LaBO3 (R-3c) by r2SCAN meta-GGA → mean atomic volume 14.0 A^3/atom [experimental value: LaBO3 (Pnma): volume = 12.39 Å³/atom (296 K, diffraction)]